According to DFT (r2SCAN), the (010) face of monoclinic ZnGeN2 in P2_1/c, monoclinic (12.7 Å thin film) (remark: doubtful: it includes the strain energy of another functional's geometry) has an E_surf of 1.49 J m⁻².
According to r2SCAN+SOC, the (100) face of monoclinic Ru5Rh2 in C2/m, monoclinic (4.4 Å thin film) (remark: doubtful: it includes the strain energy of another functional's geometry) has an E_surf of 2.81 J m⁻².
At the PET-OMAD-S (machine-learned potential) level, AlInGa2S6 in R3 shows an incompressibility of 88 GPa.
At the GLLB-SC level, the (10-10) face of trigonal Ca2NH in P-3m1, trigonal (9.0 Å thin film) shows a calculated bandgap of 3.62 eV.
At the rev-vdW-DF2 level, a two-dimensional structure of orthorhombic NiSnO2Cl2 in Pmm2, orthorhombic (1-layer) shows a net magnetization of 0.33 μB per atom.
According to PBE+D3, the (11-20) surface of PbSb2O6-type CaSb2O6 in P-31m (10.5 Å film) has an IP of 7.17 eV.
At the DFT (PBEsol) level, Ga(Zn) in rhombohedral CuZn in R-3m, rhombohedral (1 of 16 replaced) shows a lattice parameter along the a axis of 2.621 Å, a unit cell dimension c of 12.51 Å, a ⟨dNN⟩ (dopant site, 12-fold coordination) of 2.608 Å and a relative change in volume per atom of 0.360 %.
At the DFT (r2SCAN) level, CdHgS2 in P-4m2 shows an atomic volume of 25.8 A^3/atom.
At the DFT (PBE) level, a neutral P vacancy in β-Li3PO4 in Pmn21 (32-atom cell) shows a net spin magnetisation per cell of 5 μB and a largest atomic spin magnetic moment of 1.105 μB.
According to HSEsol, a slab cut parallel to the (110) plane of ScAlN2 (≈8-Å-thick layer, film plane {100} in the underlying cubic frame) has a calculated bandgap of 2.51 eV.
According to DFT (PBEsol), neutral B(i) in rhombohedral ZrTiN2 in R-3m, rhombohedral (28-atom host supercell) has a max. displacement of host atoms of 0.506 Å.
At the DFT (PBE) level, the (100) surface of NbTiO4 in I-4m2 (3.9 Å film) shows a vacuum work function of 3.92 eV.
According to DFT (PBE), the (100) surface of In2GaAs3 in I-4m2 (8.4 Å film) has a calculated bandgap of 0.86 eV.
According to DFT (PBEsol), hexagonal RhCo in P-6m2, hexagonal has a lowest zone-center optical phonon frequency (negative if imaginary) of 162.0 1/cm.
At the DFT (PBE) level, the (001) face of orthorhombic NbIrGe in Pnma, orthorhombic (11.2 Å thin film) shows a vacuum work function of 4.44 eV.
According to DFT (PBE), monoclinic Ta3NbAs3P in C2, monoclinic has a volumetric mass density of 10.75 g/cc, an average nearest-neighbor distance ⟨dNN⟩ of 2.585 Å, a lattice parameter along the a axis of 4.862 Å, a b-axis length of 11.66 Å, a unit cell dimension c of 4.857 Å and a cell angle beta (conventional cell) of 90.13 °.
According to RPBE, Ru substituting for Pt in PtCuAl4 in I422 (1 in 4) (remark: doubtful: it includes the strain energy of another functional's geometry) has an energy of substitution of 0.83 eV.
According to PBE+D3(BJ), Ag substituting for Cu in Cu2ClBr in P42cm (1 in 16) has an energy of substitution of -0.08 eV.
According to hybrid DFT (HSE06), the (001) surface of rock-salt SrO in Fm-3m (15.6 Å film) has a calculated bandgap of 3.41 eV. In the lab, bulk SrO (Fm-3m) shows a band gap of 5.77 eV.
At the DFT (r2SCAN) level, rhombohedral RbKSn8P6O24 in R3, rhombohedral shows a formation enthalpy of -2.13 eV atom⁻¹.
At the DFT (PBEsol) level, monoclinic TaGeSi in Cm, monoclinic shows a formation enthalpy of -0.38 eV atom⁻¹.
According to RPBE+D3, the (11-20) face of Li3N-type Na3N (4.4 Å thin film) has a vacuum work function of 2.19 eV.
At the HSE06@PBE level, neutral v(O) in CaCl2-type GeO2 (24-atom simulation cell, -1% equibiaxial strain parallel to (100)) shows a calculated widest DOS gap near the Fermi level EF of 2.356 eV and a calculated energy separation between the highest filled and lowest empty states of 2.356 eV. As measured, undoped GeO2 (rutile, P42/mnm) has a band gap of 4.68 eV.
At the MACE-MPA-0+D3(BJ) (machine-learned potential) level, 1T-SnSe2 shows an atomic volume of 25.8 A^3/atom. Measurements on SnSe2 (P-3m1) find a volume of 25.74 Å³/atom (diffraction).
At the optB86b-vdW level, monoclinic SnSiGeN4 in Pm, monoclinic (remark: doubtful: it includes the strain energy of another functional's geometry) shows a formation enthalpy of -0.29 eV atom⁻¹.
According to DFT (PBE), Co(Ni) (10-fold site) in orthorhombic PtNi3Ge2Si2 in Amm2, orthorhombic (1 of 12 replaced) has an energy of substitution of -0.09 eV.
At the DFT (PBEsol) level, Si(Sb) in tetragonal Cu3SbSe4 in I-42m, tetragonal (1 of 4 replaced) shows an energy of substitution of -0.94 eV.
According to DFT (PBE), pyrite-type CuS2 has a lattice parameter along the a axis of 5.813 Å. Experiment gives it a = 5.789 Å (diffraction).
At the DFT (PBEsol) level, rhombohedral RbO3Br in R3m, rhombohedral shows a mean high-frequency relative permittivity of 2.961, a mean long-wavelength refractive index of 1.721 and a birefringence n∥ − n⊥ relative to the optic axis of -0.142.
At the GLLB-SC level, monoclinic SnGeS2Se2 in C2/m, monoclinic shows a calculated Eg^dir of 0.934 eV.
According to DFT (LDA), the (11-20) surface of Ca2N in R-3m (8.9 Å film) has a density of states within about 0.2 eV of the Fermi energy of 0.335 states/eV per atom.
According to DFT (PBE), the (10-10) face of wurtzite InSb (8.1 Å thin film) has an IP of 4.60 eV. In experiments on InSb (F-43m), the ionisation energy is 4.9 eV.